Computed values

compound  space group  lab value  method  MLIP-predicted bulk modulus (Reuss average) at 300 K [GPa]
MnWO3F3  P1  -  PET-OMat, Reuss's bound at 300 K (on a structure that the potential relaxed and DFT didn't)  30
CuAlO2  R-3m  bulk modulus = 200 GPa (high-pressure X-ray diffraction)  PET-OMAD, Reuss's bound at 300 K (on a structure that the potential relaxed and DFT didn't)  165